Compound & Space group & System & Method & Remark & Result & experimental value \\
\hline
CuPt-ordered Ga0.5Al0.5As & - & - & HSE06 & - & calculated band gap E_g 1.76 eV & - \\
cubic bismuth chloride (BiCl3) & Pm-3m, No. 221 & +2% biaxial strain in the (001) plane & HSEsol & - & calculated minimum direct band gap 1.617 eV & - \\
rhombohedral GaAl6P7 & R3m, No. 160 & on the lattice of GaAl6As7 & PBE & - & conduction-band effective mass 0.14 m₀ & - \\
monoclinic ordered W0.375Mo0.625 & C2/m, No. 12 & - & PET-MAD-S 1.6 (machine-learned potential) & - & atomic volume 15.9 Å³ per atom & - \\
cubic Ag3AuCl4 & P-43m, No. 215 & - & PBE & - & lowest zone-center optical phonon frequency (negative if imaginary) -33.86 cm^-1; birefringence (n_e − n_o) 0.000 & - \\
orthorhombic ordered CsTlBr1.5Cl1.5 & Fmm2, No. 42 & +1.6% uniaxial strain along [010] & PBEsol & - & conduction-band effective mass 0.23 m₀ & - \\
Ba3SrTa2O9 & P-3m1 & - & PET-MAD-S 1.6 (machine-learned potential) & - & atomic volume 15.5 Å³ per atom & Ba3SrTa2O9 (P63/mmc): volume 16.34 Å³/atom (diffraction) \\
trigonal ordered CdS0.5Se0.25Te0.25 & P3m1, No. 156 & - & PBEsol & - & ΔH_f -0.51 eV atom⁻¹ & - \\
Ge2Si & C2/m & - & GFN1-xTB (tight binding) & - & atomic volume 23.5 Å³ per atom & - \\
tetragonal SrY2FeO5 & P4/mbm, No. 127 & - & r²SCAN & - & largest local spin magnetic moment μ_spin 3.550 μB & - \\
orthorhombic PdBi2 & Pnnm, No. 58 & - & PBE & - & N(E) within ~0.4 eV of E_F 0.481 states/eV per atom & - \\
hexagonal indium monosulfide (InS) & P63/mmc, No. 194 & started as P63/mmc & PET-OMat-S (machine-learned potential) & doubtful: it includes the strain energy of another functional's geometry & ΔH_f -0.53 eV atom⁻¹ & InS (Pnnm): formation enthalpy -138.1 kJ/mol (298.15 K) \\
La3RuAl2O9 & P4/mmm & - & MACE-MPA-0 (machine-learned potential) & - & lowest zone-center optical phonon frequency (negative if imaginary) 37.16 cm^-1 & - \\
tetragonal ordered Ge0.2Si0.8C & I-4m2, No. 119 & +1.6% biaxial strain in the (001) plane & GFN1-xTB (tight binding) & doubtful & reciprocal of the direction-averaged inverse hole effective mass 0.708 m₀ & - \\
cubic BaHfAl4 & F-43m, No. 216 & -1% biaxial strain in the (111) plane & PBE & - & atomic volume 21.0 Å³ per atom & - \\
monoclinic NbW2Mo & P2/m, No. 10 & - & SevenNet-0 (machine-learned potential) & - & ΔH_f -0.16 eV atom⁻¹ & - \\
ScNbO4 & P-4m2 & - & GW (G0W0 from PBE) & - & calculated band gap E_g 2.92 eV & ScNbO4 (monoclinic wolframite-type, P2/c): band gap 4.8 eV (powder, UV-vis diffuse reflectance) \\
vacancy-ordered double perovskite cesium hexachlorotungstate(IV) & Fm-3m, No. 225 & - & PBEsol & - & unit cell dimension a 10.12 Å; mass per unit volume 4.250 g/cc; average nearest-neighbour interatomic distance 2.635 Å & a = 10.245 Å (293 K, diffraction) \\
triclinic MgH2MoO5 & P-1, No. 2 & - & LDA & - & calculated band gap E_g 3.85 eV & - \\
orthorhombic TaV2W3 & Cmmm, No. 65 & - & r²SCAN & doubtful: the k-mesh, or the interpolation on it, may be too coarse & N(E) within ~0.2 eV of E_F 0.774 states/eV per atom & - \\
cubic indium nitride (InN) & F-43m, No. 216 & -2.4% biaxial strain in the (001) plane, other dimensions held & GFN1-xTB (tight binding) & - & strain-induced change in total energy 11.30 meV per atom; ⟨σ_∥⟩ (tension positive) -4.585 GPa & - \\
Ge5Si & Imm2 & +1.5% biaxial strain in the (001) plane & GFN1-xTB (tight binding) & - & lowest zone-center optical phonon frequency (negative if imaginary) 68.02 cm^-1 & - \\
monoclinic VNb2TaO8 & P2/m, No. 10 & -1.5% biaxial strain in the (100) plane & MACE-MPA-0 (machine-learned potential) & - & atomic volume 12.0 Å³ per atom & - \\
hexagonal tin monosulfide (SnS) & P63/mmc, No. 194 & - & vdW-DF2 & - & B_0 43 GPa & SnS (Pnma): bulk modulus 38.68 GPa (polycrystal, 97% dense, ultrasonic speeds) \\